DFT results

Crystal & Space group & System & Method & Cell volume per atom [Å³/atom] & measured \\
\hline
rock-salt lutetium nitride & - & - & DFT-PBEsol & 13 & volume = 13.53 Å³/atom (diffraction) \\
tetragonal PtNi$_{2}$CoAl$_{2}$ & No. 99 & - & PET-OMat-S (machine-learned potential) & 12 & - \\
tetragonal Sc$_{2}$PI$_{3}$ & No. 123 & - & revPBE & 31 & - \\
orthorhombic BrF$_{3}$ (bromine trifluoride) & No. 36 & +2% strain applied along the [001] axis & rev-vdW-DF2 & 16 & unstrained BrF3 (Cmc21): volume = 16.07 Å³/atom (diffraction) \\
K4ZnBi2 & C2221 & - & DFT-r2SCAN & 41 & volume = 40.82 Å³/atom (293 K, diffraction) \\
monoclinic TaNbO$_{5}$ & No. 6 & - & SevenNet-l3i5 (machine-learned potential) & 14 & - \\
zinc-blende InP & F-43m & +0.5% biaxial strain in the (001) plane & PBE+D3 & 26 & unstrained InP (F-43m): volume = 25.27 Å³/atom (diffraction) \\
orthorhombic copper(II) selenide & - & under biaxial strain of -1.6% in the (001) plane & vdW-DF-C09 & 19 & unstrained CuSe (P63/mmc): volume = 19.31 Å³/atom (diffraction) \\
orthorhombic FeCoF$_{4}$ & No. 65 & -2.4% strain applied along the [010] axis & DFT-PBE & 12 & - \\
Fe2Co5Pd3 & P3m1 & - & SevenNet-0 (machine-learned potential) & 13 & - \\
tetragonal NaSnSb & No. 129 & - & revTPSS & 33 & - \\
monoclinic Ga$_{2}$AlAs$_{3}$ & No. 8 & - & PET-OMat-S (machine-learned potential) & 24 & - \\